DFT results

1. epsilon-GaTe, nanosheet, layer count 2: PBE+D3(BJ) calculated band gap 0.88 eV; vs experimental value: GaTe (C2/m): band gap = 1.67 eV (nanostructure, 4 layers, room-temperature photoluminescence peak)
2. hexagonal zirconium niobium nitride ZrNbN2 (P-6m2), (11-20) facet, 9.1 Å thick: AM05 calculated band gap 0.00 eV